Computed values

Task: estimate the r2SCAN result for monoclinic Cl1 Mo1 O4 Sm1 (space group C2/m).
Answer: G 20.7 GPa, modulus of elasticity in tension 56.8 GPa, ν 0.37, mass density 4.53 g/cc, modulus of hydrostatic compression 75.1 GPa and universal elastic anisotropy (A$_U$) 6.6

Q: What does r2SCAN+rVV10 give for triclinic Au2 Ba1 S1 Se3 Sn1 (space group P1)?
A: The G is 11.0 GPa, the modulus of elasticity in tension is 29.7 GPa, the ν is 0.35, the mass density is 6.79 g/cc, the modulus of hydrostatic compression is 31.3 GPa and the universal elastic anisotropy (A$_U$) is 1.5.

Task: estimate the r2SCAN result for Heusler Zr$_2$TiAl.
Answer: G 41.2 GPa, modulus of elasticity in tension 109 GPa, ν 0.32, mass density 5.30 g/cc, modulus of hydrostatic compression 104 GPa and universal elastic anisotropy (A$_U$) 2.1

Q: What does r2SCAN give for hexagonal In1 Nb1 Ti1 (space group P6$_3$/mmc)?
A: The G is 65.9 GPa, the modulus of elasticity in tension is 171 GPa, the ν is 0.29, the mass density is 7.67 g/cc, the modulus of hydrostatic compression is 138 GPa and the universal elastic anisotropy (A$_U$) is 0.48.

Task: estimate the r2SCAN result for tetragonal Co4 Ge6 In1 (space group I$\bar{4}$2m).
Answer: G 69.0 GPa, modulus of elasticity in tension 178 GPa, ν 0.29, mass density 7.97 g/cc, modulus of hydrostatic compression 139 GPa and universal elastic anisotropy (A$_U$) 0.48

Task: estimate the r2SCAN+rVV10 result for triclinic C$_{16}$H$_{13}$N$_3$ (space group P$\bar{1}$).
Answer: G 5.9 GPa, modulus of elasticity in tension 15.4 GPa, ν 0.30, mass density 1.42 g/cc, modulus of hydrostatic compression 12.0 GPa and universal elastic anisotropy (A$_U$) 3.8

Task: estimate the r2SCAN+rVV10 result for orthorhombic La5 P4 Se1 (space group Immm).
Answer: G 47.2 GPa, modulus of elasticity in tension 118 GPa, ν 0.25, mass density 5.38 g/cc, modulus of hydrostatic compression 78.4 GPa and universal elastic anisotropy (A$_U$) 0.87

Task: estimate the r2SCAN+rVV10 result for C6H5N3 (space group P21/m).
Answer: G 5.4 GPa, modulus of elasticity in tension 14.6 GPa, ν 0.34, mass density 1.46 g/cc, modulus of hydrostatic compression 12.9 GPa and universal elastic anisotropy (A$_U$) 5.6

Q: What does r2SCAN+rVV10 give for AgI (space group F-43m)?
A: The G is 4.1 GPa, the modulus of elasticity in tension is 11.7 GPa, the ν is 0.44, the mass density is 5.63 g/cc, the modulus of hydrostatic compression is 32.2 GPa and the universal elastic anisotropy (A$_U$) is 1.9.
As measured, it has a density of 5.69 g/cm³ (miersite, cubic, 298 K, X-ray cell volume) and a bulk modulus of 24.3 GPa (zincblende). As measured, AgI (β, P63mc) has a shear modulus of 4.4 GPa, a Young's modulus of 12 GPa and a Poisson's ratio of 0.4.

Task: estimate the r2SCAN result for SrGeSeO6 (space group P-31c).
Answer: G 62.1 GPa, modulus of elasticity in tension 159 GPa, ν 0.28, mass density 4.91 g/cc, modulus of hydrostatic compression 113 GPa and universal elastic anisotropy (A$_U$) 1.3

Task: estimate the r2SCAN result for ScZnAl2 (space group P4/mmm).
Answer: G 76.2 GPa, modulus of elasticity in tension 179 GPa, ν 0.17, mass density 4.07 g/cc, modulus of hydrostatic compression 91.0 GPa and universal elastic anisotropy (A$_U$) 0.07

Task: estimate the r2SCAN result for SrGa4 (space group I4/mmm).
Answer: G 32.1 GPa, modulus of elasticity in tension 81.5 GPa, ν 0.27, mass density 5.82 g/cc, modulus of hydrostatic compression 58.3 GPa and universal elastic anisotropy (A$_U$) 0.32

Task: estimate the r2SCAN result for rhombohedral La2 Mg3 Zn3 (space group R3m).
Answer: G 31.1 GPa, modulus of elasticity in tension 77.4 GPa, ν 0.25, mass density 4.94 g/cc, modulus of hydrostatic compression 50.6 GPa and universal elastic anisotropy (A$_U$) 0.14

Task: estimate the r2SCAN+rVV10 result for triclinic C$_{18}$H$_8$B$_2$N$_4$S$_4$ (space group P$\bar{1}$).
Answer: G 7.6 GPa, modulus of elasticity in tension 19.1 GPa, ν 0.26, mass density 1.59 g/cc, modulus of hydrostatic compression 11.5 GPa and universal elastic anisotropy (A$_U$) 2.9

Q: What does r2SCAN give for tetragonal Ag1 O1 Sc2 Y1 (space group P4/mmm)?
A: The G is 54.1 GPa, the modulus of elasticity in tension is 138 GPa, the ν is 0.27, the mass density is 5.47 g/cc, the modulus of hydrostatic compression is 99.9 GPa and the universal elastic anisotropy (A$_U$) is 0.39.

Task: estimate the r2SCAN+U+rVV10 result for CrCl3·6H2O (space group C2/c).
Answer: G 8.3 GPa, modulus of elasticity in tension 22.3 GPa, ν 0.34, mass density 1.96 g/cc, modulus of hydrostatic compression 21.5 GPa and universal elastic anisotropy (A$_U$) 0.84
In the lab, it shows a density of 1.835 g/cm³ (bright green isomer, (Cr(H2O)4Cl2)Cl.2H2O, 298 K).

Q: What does r2SCAN+U give for triclinic Mn1 O7 P2 (space group P$\bar{1}$)?
A: The G is 50.3 GPa, the modulus of elasticity in tension is 125 GPa, the ν is 0.24, the mass density is 3.22 g/cc, the modulus of hydrostatic compression is 73.6 GPa and the universal elastic anisotropy (A$_U$) is 2.3.

Q: What does r2SCAN give for hexagonal Ge3 Sc2 Y3 (space group P6$_3$/mcm)?
A: The G is 60.8 GPa, the modulus of elasticity in tension is 146 GPa, the ν is 0.20, the mass density is 5.19 g/cc, the modulus of hydrostatic compression is 79.5 GPa and the universal elastic anisotropy (A$_U$) is 0.11.

Q: What does r2SCAN give for monoclinic Bi1 Cu2 F6 (space group C2/m)?
A: The G is 12.7 GPa, the modulus of elasticity in tension is 35.5 GPa, the ν is 0.40, the mass density is 5.83 g/cc, the modulus of hydrostatic compression is 54.0 GPa and the universal elastic anisotropy (A$_U$) is 24.

Task: estimate the r2SCAN result for VMn4Ga3 (space group P4/mmm).
Answer: G 46.6 GPa, modulus of elasticity in tension 120 GPa, ν 0.29, mass density 7.01 g/cc, modulus of hydrostatic compression 93.0 GPa and universal elastic anisotropy (A$_U$) 3.8

Q: What does r2SCAN give for tetragonal Al1 Ir2 Zr1 (space group P4/mmm)?
A: The G is 100 GPa, the modulus of elasticity in tension is 262 GPa, the ν is 0.31, the mass density is 13.4 g/cc, the modulus of hydrostatic compression is 226 GPa and the universal elastic anisotropy (A$_U$) is 0.20.

Q: What does r2SCAN give for orthorhombic F1 La5 N4 (space group Immm)?
A: The G is 60.9 GPa, the modulus of elasticity in tension is 155 GPa, the ν is 0.28, the mass density is 6.94 g/cc, the modulus of hydrostatic compression is 116 GPa and the universal elastic anisotropy (A$_U$) is 0.10.

Task: estimate the r2SCAN result for orthorhombic Sn5 Sr1 (space group Immm).
Answer: G 20.5 GPa, modulus of elasticity in tension 53.0 GPa, ν 0.29, mass density 6.37 g/cc, modulus of hydrostatic compression 42.1 GPa and universal elastic anisotropy (A$_U$) 0.67

Q: What does r2SCAN give for rhombohedral F12 O1 Tl2 Zr3 (space group R$\bar{3}$m)?
A: The G is 33.5 GPa, the modulus of elasticity in tension is 86.3 GPa, the ν is 0.29, the mass density is 5.96 g/cc, the modulus of hydrostatic compression is 61.6 GPa and the universal elastic anisotropy (A$_U$) is 1.4.

Q: What does r2SCAN give for monoclinic Ce1 K2 O8 P2 (space group P2$_1$/c)?
A: The G is 36.1 GPa, the modulus of elasticity in tension is 89.3 GPa, the ν is 0.24, the mass density is 3.82 g/cc, the modulus of hydrostatic compression is 55.3 GPa and the universal elastic anisotropy (A$_U$) is 0.38.
When it is measured, the bulk modulus is 52 GPa (monoclinic, high-pressure powder XRD).

Q: What does r2SCAN give for rhombohedral Mo2 Ta2 W3 (space group R$\bar{3}$m)?
A: The G is 120 GPa, the modulus of elasticity in tension is 313 GPa, the ν is 0.31, the mass density is 16.1 g/cc, the modulus of hydrostatic compression is 274 GPa and the universal elastic anisotropy (A$_U$) is 0.20.

Q: What does r2SCAN+rVV10 give for PdSnS3 (space group C2/m)?
A: The G is 13.6 GPa, the modulus of elasticity in tension is 35.3 GPa, the ν is 0.30, the mass density is 4.57 g/cc, the modulus of hydrostatic compression is 23.9 GPa and the universal elastic anisotropy (A$_U$) is 4.3.

Task: estimate the r2SCAN result for triclinic Nb2 Pd1 Ta7 (space group P$\bar{1}$).
Answer: G 59.5 GPa, modulus of elasticity in tension 162 GPa, ν 0.36, mass density 14.7 g/cc, modulus of hydrostatic compression 196 GPa and universal elastic anisotropy (A$_U$) 0.07

Task: estimate the r2SCAN+U result for trigonal Fe1 O6 Ru1 Sr1 (space group P312).
Answer: G 46.4 GPa, modulus of elasticity in tension 121 GPa, ν 0.31, mass density 4.80 g/cc, modulus of hydrostatic compression 98.0 GPa and universal elastic anisotropy (A$_U$) 0.99

Q: What does r2SCAN+U give for triclinic Cr1 Mo1 O7 V1 (space group P$\bar{1}$)?
A: The G is 30.4 GPa, the modulus of elasticity in tension is 81.6 GPa, the ν is 0.34, the mass density is 3.70 g/cc, the modulus of hydrostatic compression is 80.0 GPa and the universal elastic anisotropy (A$_U$) is 1.7.

Q: What does r2SCAN give for rhombohedral Ge1 Na2 S4 Sr1 (space group R3c)?
A: The G is 18.2 GPa, the modulus of elasticity in tension is 46.0 GPa, the ν is 0.26, the mass density is 2.96 g/cc, the modulus of hydrostatic compression is 32.1 GPa and the universal elastic anisotropy (A$_U$) is 0.18.
Experimentally, Ge1 Na2 S4 Sr1 (R3c) has a density of 2.998 g/cm³ (trigonal, calculated from lattice parameters).

Q: What does r2SCAN give for rhombohedral Al4 Ca1 Ge2 Pt1 (space group R$\bar{3}$m)?
A: The G is 40.3 GPa, the modulus of elasticity in tension is 103 GPa, the ν is 0.28, the mass density is 5.11 g/cc, the modulus of hydrostatic compression is 79.0 GPa and the universal elastic anisotropy (A$_U$) is 0.45.